First-principles data

At the DFT-LDA level, O₂Ti (P3₂21, no. 154) shows a formation enthalpy of -3.17 eV atom⁻¹. Experimentally, O2Ti (phase not stated) has a formation enthalpy of -3.261 eV/atom (298 K).
According to MACE-MPA-0+D3(BJ) (machine-learned potential), CO₂Si₂ (I-4m2, no. 119) (remark: doubtful: it relaxed to a cell whose proportions differ from the given one's by over 8%) has a V/N of 11.8 Å³ per atom.
According to DFT (PBEsol), the (0001) surface of C40 TaSi2 (P6422) (8.7 Å film) has a N(E) within ~0.2 eV of E_F of 0.767 states/eV per atom.
At the PET-OMAD-S (machine-learned potential) level, O₄TiZr(100) (Pmma, no. 51) (slab thickness = 3.9 Å) shows a surface energy γ of 0.72 J/m².
According to MACE-MPA-0 (machine-learned potential), GeSi₁₀Sn (Pm, no. 6) has a V/N of 21.8 Å³ per atom.
According to DFT (PBE), δ-HfN(001) (slab thickness = 13.6 Å) has an average nearest-neighbor distance of 2.218 angstrom, a z_max − z_min of the slab's atomic positions of 11.52 angstrom and a minimum nearest-neighbour distance of 2.121 angstrom.
According to PBE+rVV10L, a free-standing 2D crystal of Bi₂Te₃ (R-3m, no. 166) (1-layer slab) has an ionization energy of 5.43 eV. In experiments on Bi2Te3 (R-3m), the ionisation energy is 5.3 eV (photoemission threshold).
According to DFT-LDA, AgAl₂Co (P4/mmm, no. 123) has a N(E) within ~0.2 eV of E_F of 0.453 states/eV per atom, an average electron speed at the Fermi level of 5.018 10⁵ m/s, a spin polarisation near the Fermi level of -4.29 % and a highest spin moment of any atom of 0.405 Bohr magnetons.
According to r2SCAN meta-GGA, AlIn₂P₂Sb(11-20) (P-3m1, no. 164) (slab thickness = 3.8 Å) has a CBM depth below vacuum of 4.72 eV.
According to DFT (PBEsol), a (110)-oriented slab of AsIn (~9 Å thick, outermost As replaced by P) has a CBM depth below vacuum of 4.24 eV.
According to PBE+D3(BJ), rocksalt InP (remark: doubtful) has a N(E) within ~0.4 eV of E_F of 0.481 states/eV per atom.
At the HSE06@PBE level, HgS₂Zn (R3m, no. 160) shows a calculated band gap E_g of 1.40 eV.
At the DFT (PBEsol) level, B₄Mo(110) (Immm, no. 71) (slab thickness = 7.6 Å) shows a surface energy γ of 2.30 J/m².
At the PBE+D3(BJ) level, a neutral antimony vacancy defect (VSb) (site 3 of 4) in Bi₂Sb₄Se₂Te₇ (P1, no. 1) (30-atom supercell) shows a mean outward NN displacement Δr around the defect of -0.105 angstrom and a maximum displacement of a host atom from its unrelaxed position of 0.182 angstrom.
At the DFT (PBE) level, sulfur-site chlorine (ClS) in a sheet of GeS (1 out of 16) (remark: doubtful: the moment doesn't fit the electron count, so bands are partly filled on this k-mesh) shows a net spin magnetisation per cell of 0.500 Bohr magnetons and a highest spin moment of any atom of 0.031 Bohr magnetons.
According to DFT-LDA, O₁₀Sb₂TaV (Cm, no. 8) has a reciprocal of the direction-averaged inverse hole effective mass of 2.077 mₑ.
At the DFT (PBEsol) level, the (11-20) surface of TaSiC2 (P3m1) (9.6 Å film) shows a calculated band gap E_g of 0.00 eV.
According to r2SCAN+D3(BJ), a free-standing 2D crystal of GaInTe₂ (P6₃mc, no. 186) (1-layer slab) has a cleaving energy of 0.24 J/m².
According to r2SCAN meta-GGA, a (001)-oriented slab of PbS (~15 Å thick, outermost Pb replaced by Cd) has a work function of 4.75 eV.
According to HSE06 hybrid DFT, HgMgTe₃Zn(11-20) (P3m1, no. 156) (slab thickness = 9.0 Å) has a calculated direct gap E_g,dir of 2.192 eV.
At the DFT (PBE) level, CHfNbP (P4/mmm, no. 123) shows a N(E) within ~0.4 eV of E_F of 0.443 states/eV per atom.
According to LAK, a neutral oxygen interstitial (Oᵢ) in Al₂GaN₄Y (P3m1, no. 156) (32-atom supercell, referenced to the pure elements) (remark: doubtful: it includes the strain energy of another functional's geometry) has a formation enthalpy of -1.05 eV.
According to GFN1-xTB (tight binding), diamond cubic Si has a highest phonon frequency at q = 0 for the cell used in the calculation of 440.2 cm-1.
At the DFT (PBE) level, pyrite PdSe₂(100) (slab thickness = 9.3 Å) (remark: doubtful: it includes the strain energy of another functional's geometry) shows a surface energy γ of 0.03 J/m².
At the PET-OMat-S (machine-learned potential) level, Cd₂MgS₄Zn (I-4, no. 82) shows a V/N of 23.8 Å³ per atom.
At the r2SCAN+rVV10 level, the (010) surface of SnGeN2 (Ima2) (11.5 Å film) (remark: doubtful: it includes the strain energy of another functional's geometry) shows a surface energy γ of 1.41 J/m².
At the r2SCAN meta-GGA level, arsenic-site selenium (SeAs) in AsK₂Mg₂Sb (C2/c, no. 15) (1 out of 4) (remark: doubtful) shows a substitution energy E_sub of 0.20 eV.
At the DFT (PBEsol) level, F substituting for O in Ti2CO (R-3m) (1 in 7) shows a N(E) within ~0.4 eV of E_F of 0.417 states/eV per atom.
At the DFT (PBE) level, a neutral tantalum vacancy defect (VTa) in K₂NbO₆Ta (Fm-3m, no. 225) (40-atom supercell, referenced to the pure elements) (remark: doubtful: it includes the strain energy of another functional's geometry) shows a formation enthalpy of 17.19 eV.
According to DFT (PBE), 4H-Ge (P63/mmc) has a unit-cell parameter a of 4.073 angstrom, a unit-cell parameter c of 13.34 angstrom, a mass per unit volume of 5.035 g/cm³, an average nearest-neighbor distance of 2.492 angstrom and a minimum interatomic distance excluding H atoms of 2.488 angstrom. In the lab, it shows a = 3.99, c = 13.107 Å (4-layer polytype, powder X-ray diffraction refinement). In the lab, Ge (diamond, Fd-3m) shows a density of 5.35 g/cm³ (293 K).
At the r2SCAN+D3(BJ) level, Ga2AlAs3 (Imm2) (remark: doubtful: it includes the strain energy of another functional's geometry) shows a formation enthalpy of -0.48 eV atom⁻¹.
According to r2SCAN meta-GGA, ClOSm(100) (P4/nmm, no. 129) (slab thickness = 3.9 Å) has an ionization energy of 6.52 eV.